Calculated properties

Q: What does r²SCAN give for Pb4SSe2Te [R3m] (remark: doubtful)?
A: The hole conductivity effective mass (directional harmonic mean) is 0.140 m₀.

Q: What does LC-ωPBE give for monoclinic Al4InNPAs3 [Cm, No. 8]?
A: The calculated min. direct gap is 6.220 eV.

Task: estimate the MS2 result for PbCdSnS3 [P3m1] (-0.75% biaxial strain in the (0001) plane).
Answer: E_strain 0.916 meV atom⁻¹ and avg. in-plane stress (+ = tension) -0.747 GPa

Q: What does GFN1-xTB (tight binding) give for monoclinic ordered Sn0.25Si0.75 [Cm, No. 8] ((001) plane strained biaxially by +3%, remaining dimensions unchanged)?
A: The E_strain is 22.30 meV atom⁻¹ and the avg. in-plane stress (+ = tension) is 4.574 GPa.

Q: What does rSCAN give for orthorhombic scandium hafnium nitride ScHf2N2 [Immm, No. 71]?
A: The D(E) averaged from about 0.2 eV below to about 0.2 eV above EF is 0.459 states/eV per atom.

Q: What does r²SCAN give for tetragonal YCuOTe [P4/nmm, No. 129]?
A: The static dielectric constant is 18.4.

Task: estimate the HSE06 result for RuPt [R-3m].
Answer: average volume per atom 14.2 Å³/atom

Measurements on ScN (Fm-3m) find a volume of 11.46 Å³/atom (diffraction).
Q: What does r²SCAN give for hexagonal scandium nitride ScN [P-6m2, No. 187]?
A: The average volume per atom is 11.7 Å³/atom.

Task: estimate the PET-OMat-S (machine-learned potential) result for rhombohedral Ga7NP3As3 [R3m, No. 160].
Answer: enthalpy of formation -0.26 eV per atom

Task: estimate the HISS result for tetragonal intermetallic Fe3CoPt2 [P4/mmm, No. 123] (remark: doubtful: it relaxed to a cell whose proportions differ from the given one's by over 8%).
Answer: D(E) averaged from about 0.2 eV below to about 0.2 eV above EF 0.146 states/eV per atom, DOS spin polarization near EF 34.33 % and highest spin moment of any atom 3.624 μB

Task: estimate the PBEsol result for tetragonal K6S2Se [I4/mmm, No. 139].
Answer: mean nearest-neighbor separation 3.206 Å, length of lattice vector a 5.255 Å, c 22.33 Å and average K-site bond length (first coordination sphere) 3.475 Å

Task: estimate the PBEsol result for tetragonal intermetallic HfPd2Cu [I4/mmm, No. 139].
Answer: D(E) averaged from about 0.2 eV below to about 0.2 eV above EF 0.365 states/eV per atom, Fermi velocity averaged over the Fermi surface 5.475 10⁵ m/s, Voigt–Reuss–Hill shear modulus 72.81 GPa, VRH Young's modulus 193.4 GPa, C11 239.0 GPa and C12 167.6 GPa

Task: estimate the HSE06 result for tetragonal intermetallic Ti2Ru3AgAl2 [I-4m2, No. 119].
Answer: D(E) averaged from about 0.2 eV below to about 0.2 eV above EF 0.278 states/eV per atom

Q: What does r²SCAN give for tetragonal Cs2TiIBr4Cl [I4mm, No. 107]?
A: The density ρ is 4.023 g cm⁻³, the mean nearest-neighbor separation is 2.810 Å, the length of lattice vector a is 7.775 Å, the c is 10.87 Å, the nearest-neighbor distance averaged over Cl atoms is 2.325 Å and the nearest-neighbor distance averaged over I atoms is 2.811 Å.

Task: estimate the r²SCAN result for tetragonal intermetallic HfAu [P4/nmm, No. 129] (in the unit cell of TaAu).
Answer: wavenumber of the lowest-lying optical phonon at the Brillouin zone centre (negative if imaginary) 68.57 cm-1

Task: estimate the PET-OMAD-S (machine-learned potential) result for tetragonal barium titanium nitride BaTiN2 [P4/nmm, No. 129].
Answer: average volume per atom 15.6 Å³/atom

Task: estimate the r2SCAN+D3(BJ) result for trigonal ordered W0.25Mo0.75SSe0.5Te0.5 [P3m1, No. 156].
Answer: enthalpy of formation -0.72 eV per atom

Q: What does HSE06 give for tetragonal intermetallic Zr2TaIn [P4/mmm, No. 123]?
A: The wavenumber of the lowest-lying optical phonon at the Brillouin zone centre (negative if imaginary) is 112.2 cm-1.

Task: estimate the PBEsol result for hexagonal mercury scandium gold silicide HgScAu2Si2 [P-6m2, No. 187].
Answer: D(E) averaged from about 0.2 eV below to about 0.2 eV above EF 0.312 states/eV per atom, Voigt–Reuss–Hill shear modulus 41.03 GPa, VRH Young's modulus 109.4 GPa, C11 193.7 GPa, C12 96.10 GPa and C13 76.19 GPa

Q: What does PBEsol give for trigonal GaAlBP3 [P3m1, No. 156] (remark: doubtful)?
A: The average electronic part of the relative permittivity is 9.978, the average κL at 300 K is 27.65 W/m-K, the phonon thermal conductivity κph in the plane normal to c at 300 K is 30.32 W/m-K, the κL along the c axis at 300 K is 22.32 W/m-K, the isotopically pure lattice thermal conductivity κ_pure at 300 K, averaged over x, y and z is 28.45 W/m-K and the static refractive index n(0) averaged over directions is 3.159.

Q: What does AK13 give for monoclinic magnesium nickel oxide Mg5NiO6 [C2/m, No. 12] (remark: doubtful)?
A: The electron band mass is 5.13 m₀.

Q: What does r²SCAN give for SnPt4S3Se7 [P3m1]?
A: The calculated band gap is 0.31 eV.

Task: estimate the r²SCAN result for trigonal beryllium zinc sulfide Be3Zn5S8 [P3m1, No. 156].
Answer: density ρ 3.586 g cm⁻³, mean nearest-neighbor separation 2.212 Å, length of lattice vector a 3.673 Å, c 24.19 Å and average of the 4 shortest interatomic distances from the Be site 2.188 Å

Q: What does r²SCAN give for cubic gallium bismuth arsenide Ga4BiAs3 [P-43m, No. 215]?
A: The average volume per atom is 24.9 Å³/atom.

Q: What does PBEsol give for tetragonal ordered Zn0.5Cd0.5At2 [I-4, No. 82] (superlattice period 1 + 1)?
A: The static dielectric constant is 8.4.

Q: What does PBEsol give for tetragonal yttrium hafnium carbide Y2HfC3 [I4/mmm, No. 139]?
A: The wavenumber of the lowest-lying optical phonon at the Brillouin zone centre (negative if imaginary) is 127.3 cm-1, the basal-plane resistivity due to electron-phonon scattering at 300 K is 14.82 μΩ-cm, the c-axis resistivity due to electron-phonon scattering at 300 K is 20.58 μΩ-cm, the λep is 0.576 and the electron mean free path at 300 K is 5.696 nm.

Task: estimate the AM05 result for trigonal intermetallic Pt3Ag2 [P-3m1, No. 164] (remark: doubtful: it includes the strain energy of another functional's geometry).
Answer: enthalpy of formation 0.00 eV per atom

Task: estimate the HISS+SOC result for tetragonal ordered BaAl2Si1.5Sn0.5 [P-4m2, No. 115].
Answer: average volume per atom 23.0 Å³/atom

Task: estimate the MACE-MPA-0 (machine-learned potential) result for Cd2Hg3Se5 [R3m].
Answer: wavenumber of the lowest-lying optical phonon at the Brillouin zone centre (negative if imaginary) 18.21 cm-1

In the lab, AgGaS2 (I-42d) shows a band gap of 2.55 eV (chalcopyrite).
Q: What does DD-r2SCANH give for tetragonal AgGaS2?
A: The calculated min. direct gap is 2.587 eV.

Task: estimate the r²SCAN result for rhombohedral NaGeCl3 [R3c, No. 161] ((0001) plane strained biaxially by +2.25%, remaining dimensions unchanged) (remark: without LO-TO splitting).
Answer: highest Γ-point phonon frequency 312 cm-1

Task: estimate the PBEsol result for orthorhombic intermetallic RhPtAl2 [Cmmm, No. 65].
Answer: D(E) averaged from about 0.2 eV below to about 0.2 eV above EF 0.329 states/eV per atom, Fermi velocity averaged over the Fermi surface 7.027 10⁵ m/s, Voigt–Reuss–Hill shear modulus 67.79 GPa, VRH Young's modulus 183.4 GPa, Drude ħω_p (rms average over x, y and z) 6.382 eV and orientationally averaged ρλ figure of merit 10.83 10⁻¹⁶ Ω m²